Calculated properties

With LDA, we obtain for Cs$_{2}$Na$_{3}$LiF$_{6}$ [C2, No. 5] a volume of 15.0 Å³ per atom.

Calculations on Au2AgNiIn2 [C2] (+3% biaxial strain in the (010) plane) with PET-OMat-S (machine-learned potential) yield a volume of 19.3 Å³ per atom.

With PBEsol, we obtain for CsInZrF$_{6}$ [C2, No. 5] a volume of 23.5 Å³ per atom.

Calculations on Sb$_{2}$Te$_{3}$ [P2$_{1}$/m, No. 11] with r2SCAN yield a volume of 35.7 Å³ per atom. Experimentally, Sb2Te3 (R-3m) has a volume of 31.97 Å³/atom (302 K, diffraction).

With optPBE-vdW, we obtain for Co2NiAl2 [R3m] a volume of 11.8 Å³ per atom.

With PET-MAD-S 1.6 (machine-learned potential), we obtain for B2NP [I-42d] (at 1.5 GPa) a volume of 8.6 Å³ per atom.

With PBEsol, we obtain for CsAgHfF$_{6}$ [P312, No. 149] a volume of 21.7 Å³ per atom.

With PBEsol, we obtain for ordered In$_{0.8}$Al$_{0.2}$P [I-4m2, No. 119] a volume of 24.3 Å³ per atom.

With PBEsol, we obtain for Rb$_{2}$Te$_{5}$ [C2/m, No. 12] a volume of 37.9 Å³ per atom.

Calculations on NiCu$_{3}$In$_{2}$ [P-3m1, No. 164] with r2SCAN yield a volume of 14.3 Å³ per atom.

With PBEsol, we obtain for Si$_{5}$Sn [I-4m2, No. 119] a volume of 22.1 Å³ per atom.

With vdW-DF, we obtain for Sr6ZrO8 [Fm-3m] a volume of 18.3 Å³ per atom.

With LDA, we obtain for AgBTe$_{2}$ [C2/m, No. 12] a volume of 23.3 Å³ per atom.

Calculations on α-quartz SiO$_{2}$ [P3$_{2}$21, No. 154] (at 3 GPa) with vdW-DF2 yield a volume of 12.3 Å³ per atom. In experiments on SiO2 (P3121) at ambient pressure, the volume is 12.58 Å³/atom (diffraction).

Calculations on CuIn$_{2}$BiSe$_{2}$ [I-4m2, No. 119] with HISS yield a volume of 28.5 Å³ per atom.

With PET-OMat-S (machine-learned potential), we obtain for hcp In a volume of 27.8 Å³ per atom. As measured, In (I4/mmm) has a volume of 26.14 Å³/atom (diffraction).

With PBEsol, we obtain for CuAl$_{3}$As$_{2}$Te$_{2}$ [P-4m2, No. 115] a volume of 24.8 Å³ per atom.

With PBEsol, we obtain for PbSiGe$_{2}$ [C2/m, No. 12] (+3% uniaxial strain along [010]) a volume of 26.3 Å³ per atom.

Calculations on AgZnVO4 [I-4] with r2SCAN yield a volume of 15.2 Å³ per atom.

Calculations on CdZn$_{3}$S$_{3}$Te [P3m1, No. 156] (-0.75% uniaxial strain along [1-100]) with PBEsol yield a volume of 22.6 Å³ per atom.

Calculations on Ga7P2As2Sb3 [I-4m2] with PBEsol yield a volume of 24.3 Å³ per atom.

With HSE06, we obtain for Y$_{4}$GePTe$_{2}$ [P2/m, No. 10] a volume of 26.5 Å³ per atom.

Calculations on wurtzite-derived Mg$_{2}$PN$_{3}$ with HSE06 yield a volume of 10.7 Å³ per atom. Experiment gives it a volume of 10.87 Å³/atom (diffraction).

Calculations on YScAl$_{2}$N$_{4}$ [R3m, No. 160] with SevenNet-0 (machine-learned potential) yield a volume of 10.9 Å³ per atom.

With r2SCAN, we obtain for Cs$_{2}$Na$_{2}$SeTe [P4mm, No. 99] a volume of 37.1 Å³ per atom.

Calculations on MnSi$_{2}$ [Fm-3m, No. 225] with SCAN yield a volume of 14.1 Å³ per atom.

Calculations on LiLaNCl [R3m, No. 160] with r2SCAN yield a volume of 20.0 Å³ per atom.

Calculations on zircon-type LuVO$_{4}$ (+0.8% biaxial strain in the (001) plane) with r2SCAN+rVV10 yield a volume of 12.8 Å³ per atom. When unstrained LuVO4 (I41/amd) is measured, the volume is 12.80 Å³/atom (298 K, diffraction).

With SOGGA, we obtain for ordered Sn$_{0.5}$Ge$_{0.25}$Si$_{0.25}$ [P-4m2, No. 115] (at 4 GPa) a volume of 25.8 Å³ per atom.

With PET-OMat-S+D3(BJ) (machine-learned potential), we obtain for ordered Mg$_{0.8}$Zn$_{0.2}$O [I4/mmm, No. 139] a volume of 9.5 Å³ per atom.

Calculations on CuPdAg$_{4}$ [Pmmm, No. 47] with HSE06 yield a volume of 16.3 Å³ per atom.

With r2SCAN, we obtain for Mg$_{2}$Cd$_{4}$ZnS$_{7}$ [R3m, No. 160] a volume of 23.7 Å³ per atom.